{"formula": "Y3PSb2", "sg": "#139", "xc": "hybrid DFT (HSE06)", "calculated energy gap [eV]": 0.00}
{"formula": "CuInTe2", "sg": "#31", "xc": "hybrid DFT (HSE06)", "calculated energy gap [eV]": 0.34, "expt.": "CuInTe2 (I-42d): band gap 0.95 eV"}
{"formula": "Ti4CN", "sg": "I-4m2", "case": "1 + 1 superlattice", "xc": "BEEF-vdW", "calculated energy gap [eV]": 0.00}
{"formula": "SnGeS4", "sg": "#17", "case": "2:2 superlattice", "xc": "DFT (PBEsol)", "calculated energy gap [eV]": 2.06}
{"formula": "KCuC2", "sg": "#131", "xc": "mBJ", "calculated energy gap [eV]": 2.37}
{"formula": "NiPdAl", "sg": "#125", "case": "2:2 superlattice", "xc": "vdW-DF-C09", "calculated energy gap [eV]": 0.00}
{"formula": "Ti2Cu3", "sg": "I4/mmm", "xc": "hybrid DFT (HSE06)", "calculated energy gap [eV]": 0.00}
{"formula": "Y2Pt2NiPdIn2", "sg": "#156", "case": "2:2 superlattice", "xc": "hybrid DFT (HSE06)", "calculated energy gap [eV]": 0.00}
{"formula": "CdHgTe2", "sg": "#123", "case": "1:1 superlattice", "xc": "HSE12s", "calculated energy gap [eV]": 0.00}
{"formula": "Sn2CdGeSeSTe2", "sg": "#6", "case": "2:2 superlattice", "xc": "r²SCAN+rVV10", "calculated energy gap [eV]": 0.00}
{"formula": "LaPrFe2Ge6", "sg": "#31", "case": "2:2 superlattice", "xc": "PBEsol+DMFT", "remark": "4f levels left out", "calculated energy gap [eV]": 0.00}
{"formula": "InAsSSe2", "sg": "#156", "xc": "hybrid DFT (HSE06)", "calculated energy gap [eV]": 0.95}
{"formula": "Ba2Sr2Hg3Ga", "sg": "Pm", "case": "2 + 2 superlattice", "xc": "rMS-RPBEl", "calculated energy gap [eV]": 0.00}
{"formula": "MgHgCd2Se4", "sg": "#17", "case": "2:2 superlattice", "xc": "hybrid DFT (HSE06)", "calculated energy gap [eV]": 1.43}
{"formula": "CsNaZn2As2", "sg": "#99", "xc": "DFT (LDA)", "calculated energy gap [eV]": 0.00}
{"formula": "ZnGa2Se2S2", "sg": "Cmm2", "case": "1 + 1 superlattice", "xc": "CAM-B3LYP", "calculated energy gap [eV]": 4.87}
{"formula": "KAuAl2O4", "sg": "#187", "case": "1:1 superlattice", "xc": "hybrid DFT (HSE06)", "calculated energy gap [eV]": 2.21}
{"formula": "CsAuSeS", "sg": "#10", "case": "4:4 superlattice", "xc": "DFT (PBEsol)", "calculated energy gap [eV]": 0.88}
{"formula": "Sc4Mn2Fe2Si3Ge", "sg": "#6", "case": "4:4 superlattice", "xc": "hybrid DFT (HSE06)", "calculated energy gap [eV]": 0.00}
{"formula": "Ti6TaNb", "sg": "#25", "case": "1:1 superlattice", "xc": "DFT (r2SCAN)", "calculated energy gap [eV]": 0.00}
{"formula": "Nb5Cu", "sg": "#65", "xc": "DFT (LDA)", "calculated energy gap [eV]": 0.00}
{"formula": "Ga2Bi2SeS", "sg": "#8", "case": "1:1 superlattice", "xc": "HSE06+D3", "calculated energy gap [eV]": 0.80}
{"formula": "tetragonal Mo2B", "sg": "#140", "xc": "hybrid DFT (HSE06)", "calculated energy gap [eV]": 0.00, "expt.": "band gap 0 eV (a metal, no gap)"}
{"formula": "Ag2SnAsSe2S2", "sg": "#1", "case": "1:1 superlattice", "xc": "hybrid DFT (HSE06)", "calculated energy gap [eV]": 0.00}
{"formula": "InSn", "sg": "#123", "case": "3:3 superlattice", "xc": "HSE12s", "calculated energy gap [eV]": 0.00, "expt.": "InSn (phase not stated): band gap 0 eV (a metal, no gap)"}
{"formula": "hcp Au", "sg": "#194", "xc": "HISS", "calculated energy gap [eV]": 0.00, "expt.": "Au (Fm-3m): band gap 0 eV (a metal, no gap)"}
{"formula": "Sr2Y2O4IBr", "sg": "#99", "case": "1:1 superlattice", "xc": "hybrid DFT (HSE06)", "calculated energy gap [eV]": 3.91}
{"formula": "Ir2GaGe", "sg": "Pmc21", "case": "1 + 1 superlattice", "xc": "LAK", "calculated energy gap [eV]": 0.00}
{"formula": "SrO2", "sg": "#15", "xc": "hybrid DFT (HSE06)", "calculated energy gap [eV]": 5.06}
{"formula": "TaRh2Ni", "sg": "#38", "xc": "hybrid DFT (HSE06)", "calculated energy gap [eV]": 0.00}
{"formula": "Pt2CoNi2Al3", "sg": "R3m", "xc": "DFT (PBEsol)", "calculated energy gap [eV]": 0.00}
{"formula": "SrYO2I", "sg": "#107", "xc": "DD-r²SCANH", "calculated energy gap [eV]": 5.05}